Na2CdSnS3Se (space group Cm) by DD-r2SCANH → computed band gap 3.10 eV
YC (space group R-3m) by PBEsol → volume 15.8 Å³ per atom
tetragonal La2Rh4NiPdB2 (space group I4/mmm), +3% axial strain along [001] at fixed cross-section by MACE-MPA-0 (machine-learned potential) (remark: without LO-TO splitting) → highest zone-center phonon 499 cm⁻¹
rhombohedral MgSnTe2 (space group R-3m), P = 1 GPa by PET-OMAD-S (machine-learned potential) (remark: without LO-TO splitting) → highest zone-center phonon 248 cm⁻¹
HfNiPb (space group F-43m) by rSCAN → hole mass (harmonic mean over directions) 0.427 m_e
tetragonal Cr4C5 (space group I4/m) by HSE06 → volume 8.4 Å³ per atom
monoclinic Si2Se3O (space group C2) by AFQMC → cohesive energy 4.380 eV/atom
monoclinic Ta6C5 (space group C2/m), (001) in-plane biaxial strain of -2% by PBEsol → lowest optical phonon at the zone centre (negative if imaginary) 131.9 cm⁻¹
monoclinic Sc4Se3STe2 (space group C2), (010) in-plane biaxial strain of +1% by r2SCAN → lattice constant a 6.685 Å, lattice constant b 12.56 Å, lattice constant c 6.685 Å, density 4.346 g/cm³, mean distance to the nearest neighbour 2.690 Å, shortest distance from Te to its first shell of neighbours 2.903 Å
trigonal Na2ThP2 (space group P-3m1), +3% strain applied along the [0001] axis by r2SCAN (remark: without LO-TO splitting) → highest zone-center phonon 267 cm⁻¹
monoclinic strontium titanate (SrTiO3) (space group P21/m) by LC-ωPBE → computed smallest direct gap 11.36 eV; vs observed: SrTiO3 (Pm-3m): smallest direct gap = 3.85 eV (spectroscopic ellipsometry at room temperature)
Pt2Ag2Zn (space group I4/mmm) by LAK (remark: doubtful: it includes the strain energy of another functional's geometry) → formation energy -0.26 eV per atom
tetragonal Cs2HgGeSe4 (space group I-42m) by LDA → computed smallest direct gap 1.626 eV
CaSn2S3 (space group P-3m1) by WC (remark: doubtful: it includes the strain energy of another functional's geometry) → formation energy -1.02 eV per atom
rhombohedral ZnMg3S3Se (space group R3m), (11-20) in-plane biaxial strain of +1% by r2SCAN → volume 23.0 Å³ per atom
rhombohedral SrMgTe2 (space group R-3m) by PBEsol → hole mass (harmonic mean over directions) 0.288 m_e, shear modulus (Hill average) 22.96 GPa, Young's modulus (Hill average) 58.31 GPa, elastic constant C11 69.27 GPa, elastic constant C12 27.05 GPa
trigonal SrZrV2O8 (space group P-3m1) by PBEsol (remark: doubtful: two programs disagree under PBEsol) → hole mass (harmonic mean over directions) 1.994 m_e
hexagonal xenon (Xe) (space group P63/mmc), P = 3 GPa by HSE06+BSE → binding energy of the lowest direct exciton 0.650 eV, energy of the lowest bright exciton 6.962 eV, refractive index at 589 nm with excitons 1.837; vs observed: Xe (fcc, Fm-3m) at ambient pressure: exciton binding energy = 1.02 eV (Wannier series Rydberg, fitted for n >= 2); Xe (solid, Fm-3m) at ambient pressure: refractive index = 1.443 (at 546.1 nm, solid at the triple point)
Sc3Pd2Zn3Si (space group P-62m) by PBEsol (remark: doubtful) → density of states within about 0.2 eV of the Fermi level 0.501 states/eV per atom
cubic BaMg3Te4 (space group Pm-3m) by PBEsol (remark: doubtful: the cell and its end members may not have kept one structure) → energy of mixing from BaTe and MgTe in the Fm-3m structure 216.1 meV/atom
orthorhombic HgCdSeTe (space group I212121) by r2SCAN → formation energy -0.42 eV per atom
8H-zinc sulfide (space group P63mc) by optPBE-vdW → volume 20.4 Å³ per atom; vs observed: volume = 19.71 Å³/atom (8-layer polytype, diffraction)
hexagonal NiIr5 (space group P-6m2), fixed NiCu5 cell by PBEsol → phonon-limited resistivity at 300 K 5.5 μΩ cm
Sn2Sc2Se5 (space group P-3m1) by SOGGA (remark: doubtful: it includes the strain energy of another functional's geometry) → formation energy -1.05 eV per atom
orthorhombic Ca2SnP2 (space group Cmc21) by PBEsol (remark: doubtful) → static dielectric constant 26.4
tetragonal Fe2AlGe (space group P4/mmm) by r2SCAN+SOC → magnetic moment 0.07 μB per atom
orthorhombic Ba2Lu2AgAuSe2Te4 (space group Amm2) by PET-OMAD-S (machine-learned potential) → bulk modulus 42 GPa
tetragonal Hf3TiCN3 (space group P4mm) by LDA (remark: doubtful: it includes the strain energy of another functional's geometry) → formation energy -1.89 eV per atom
RhCuAg4 (space group Pmmm) by optB86b-vdW (remark: doubtful: it includes the strain energy of another functional's geometry) → formation energy 0.17 eV per atom
SrPbTeO6 (space group P312), +4.5% shear strain between [0001] and [11-20] by PBEsol → static dielectric constant 11.4
VZr2Se2S4 (space group C2/m) by HSE06+D3(BJ) (remark: doubtful: the cell isn't fully relaxed) → largest spin moment on one atom 1.043 μB
LaHfN2I (space group P21/m), at 2 GPa by HSE06 (remark: without LO-TO splitting) → highest zone-center phonon 691 cm⁻¹